Computed values

DFT-PBE gives the (110) surface plane of ordered W0.5Mo0.5Si2 in C2/m, No. 12 (thickness t = 6.0 Å) a calculated energy gap of 0.0 eV. vdW-DF-C09 predicts that the (10-10) surface plane of NaLaTe2 in R-3m, No. 166 (thickness t = 6.6 Å) (remark: doubtful: it includes the strain energy of another functional's geometry) has a γ_surf of 0.7 J m⁻². DFT (r2SCAN) predicts that the (010) surface plane of Ta2NbN3 in Imm2, No. 44 (thickness t = 4.5 Å) has a DOS within ~0.2 eV of EF of 0.575 states/eV per atom. DFT (LDA) predicts that the (100) surface plane of Cu3In2AlO6 in C2/m, No. 12 (thickness t = 7.1 Å) has a conduction band minimum below the vacuum level of 5.9 eV. vdW-DF-cx gives a sheet of AgSiF6 in P-1 (2 layers) a DOS within ~0.2 eV of EF of 0.687 states/eV per atom. DFT-PBE predicts that the (10-10) surface plane of wurtzite CdTe (thickness t = 4.0 Å) has an average nearest-neighbor distance of 2.798 Å, a height difference between the highest and lowest nuclei in the film of 2.092 Å and a shortest interatomic contact of 2.798 Å. DFT-PBEsol gives the (110) surface plane of B1 LaSe (thickness t = 17.0 Å) an average nearest-neighbor distance of 2.973 Å, a height difference between the highest and lowest nuclei in the film of 15.05 Å and a shortest interatomic contact of 2.877 Å. DFT-PBE gives the (110) surface plane of Fe2CoNi in Pmmm, No. 47 (thickness t = 6.2 Å) a γ_surf of 2.1 J m⁻². PBE+D3(BJ) predicts that the neutral V_{Se} defect in beta-AuSe in C2/m, No. 12 (simulation box of 36 atoms) has a DOS within ~0.4 eV of EF of 0.225 states/eV per atom. HSE03 gives a sheet of orthorhombic GeS in Pnma (3 layers) a calculated energy gap of 1.8 eV. As measured, GeS (Pnma) has a band gap of 1.6 eV (nanostructure, 60 layers, absorption edge). DFT-PBEsol predicts that a slab model of the (010) surface of CoFe (≈10-Å-thick layer, film plane {110} in the underlying cubic frame, outermost Fe exchanged for W) has a work function of 4.9 eV. DFT-PBEsol gives a (001) film of Nb (about 10 Å thick) a calculated energy gap of 0.0 eV. DFT-PBEsol gives HfTa3WC5 in Imm2, No. 44 a crystallographic density Dx of 14.53 g/cm3, an average nearest-neighbor distance of 2.209 Å, a lattice parameter a of 3.144 Å, a b-axis lattice constant of 4.453 Å, a cell parameter along the c axis of 15.76 Å and an average bond length from Ta to its 6 closest atoms of 2.224 Å. DFT-PBE gives 211 MAX phase Ti2AlC a calculated energy gap of 0.0 eV. In experiments on it, the band gap is 0 eV (MAX phase, a metal, no gap). DFT-PBEsol predicts that a slab model of the (0001) surface of ordered Mg0.25Cd0.75 (thickness ~10 Å, Li replacing the outermost Mg atoms) has a calculated energy gap of 0.0 eV. PBE+D3(BJ) predicts that the (100) surface plane of LaLuO3 in Pnma, No. 62 (thickness t = 6.0 Å) has a calculated energy gap of 2.9 eV. When bulk LaLuO3 (perovskite, Pnma) is measured, the optical gap is 5.6 eV. PBE0@PBE gives the Ca_{Mg} defect (site 2 of 2) in kotoite-type Mg3B2O6 (1/12 substitution) a calculated max. energy gap near EF of 7.816 eV and a calculated E_gap (HOMO-LUMO) of 7.816 eV. optB88-vdW predicts that the (11-20) surface plane of Ga2NP in P3m1, No. 156 (thickness t = 3.6 Å) has a conduction band minimum below the vacuum level of 3.4 eV. r2SCAN+rVV10 gives a neutral Ni-on-Sb antisite in half-Heusler ScNiSb in F-43m (24-atom cell, from the pure elements) (remark: doubtful: it includes the strain energy of another functional's geometry) an energy of formation of 4.1 eV. hybrid DFT (HSE06) predicts that the (010) surface plane of CsNC in Amm2, No. 38 (thickness t = 8.6 Å) has a conduction band minimum below the vacuum level of 0.7 eV. DFT-PBE gives the (11-20) surface plane of Li2Zn2PAs in R3m, No. 160 (thickness t = 4.1 Å) a γ_surf of 0.4 J m⁻². hybrid DFT (HSE06) predicts that TlSe-type TlS has a calculated energy gap of 1.3 eV. In the lab, it shows a band gap of 0.96 eV (single crystal, thermal gap from intrinsic conductivity normal to the cleavage plane). DFT-PBEsol predicts that CdSc2O4 in R3m has a lattice parameter a of 6.299 Å and a cell parameter along the c axis of 16.12 Å. DFT (r2SCAN) gives a freestanding sheet of sudovikovite (PtSe2) (2-layer) an E_vac − E_VBM of 5.2 eV. DFT (r2SCAN) predicts that the neutral F_{i} defect in ordered Sn0.2Si0.8C in P3m1, No. 156 (simulation box of 30 atoms) (remark: doubtful) has a total magnetic moment per cell of 0.095 μ_B and a highest spin moment of any atom of 0.017 μ_B. DFT (LDA) gives Li2MnFeO4 in Pmm2 a DOS within ~0.4 eV of EF of 0.465 states/eV per atom, a spin polarisation in the vicinity of the Fermi level of -62.53 % and a highest spin moment of any atom of 2.608 μ_B. DFT-PBE predicts that the Sn_{As} defect (next to 1 Ga and 3 In) in ordered In0.5Ga0.5As in P3m1, No. 156 (1/18 substitution) has a lattice parameter a of 4.217 Å, a cell parameter along the c axis of 7.024 Å, an average distance from the dopant site to its 4 nearest neighbors of 2.722 Å and a per-atom volume change ΔV/V0 of 1.188 %. PBE+D3(BJ) predicts that a freestanding sheet of CdTeMoO6 in P-421m, No. 113 (1L) has a cleaving energy of 0.5 J m⁻². DFT-PBEsol gives a freestanding sheet of TaNbSe2S2I4 a conduction band minimum below the vacuum level of 3.7 eV. DFT-PBEsol predicts that a slab model of the (010) surface of Fe2Co (≈8-Å-thick layer, film plane {110} in the underlying cubic frame, outermost Fe exchanged for Mn) has a DOS within ~0.2 eV of EF of 1.342 states/eV per atom, a spin polarisation in the vicinity of the Fermi level of -5.39 % and a highest spin moment of any atom of 2.734 μ_B. DFT (r2SCAN) predicts that Tl3AsSeS2 in Cm, No. 8 has an orientationally averaged effective hole mass (harmonic average) of 0.684 m0. DFT (LDA) gives the (110) surface of MgZnO2 in P4/mmm (10.5 Å film) a γ_surf of 1.0 J m⁻².